Computed values

1. Hf2FeAl [P4/mmm, tetragonal], spins parallel: PBEsol volume per atom 17 Å^3/atom
2. Ru7Ag [Fmm2, orthorhombic]: PET-OMat-S (machine-learned potential) volume per atom 14 Å^3/atom
3. Ca2In [P-62m, hexagonal]: PBEsol volume per atom 32 Å^3/atom; vs measured: Ca2In (Pnma): volume = 32.53 Å³/atom (diffraction)
4. CdPbSSe [R3m, rhombohedral]: r2SCAN volume per atom 32 Å^3/atom
5. Sn9Si2C [P3m1, trigonal], -2.4% uniaxial strain along [1-100]: PET-MAD-S 1.6 (machine-learned potential) volume per atom 29 Å^3/atom
6. In5AlP5Sb [P3m1], +2% uniaxial strain along [1-100]: vdW-DF2 volume per atom 29 Å^3/atom
7. Sc2InGaN4 [Amm2, orthorhombic]: r2SCAN volume per atom 14 Å^3/atom
8. beta-O [R-3m, rhombohedral]: rVV10 (remark: doubtful) volume per atom 18 Å^3/atom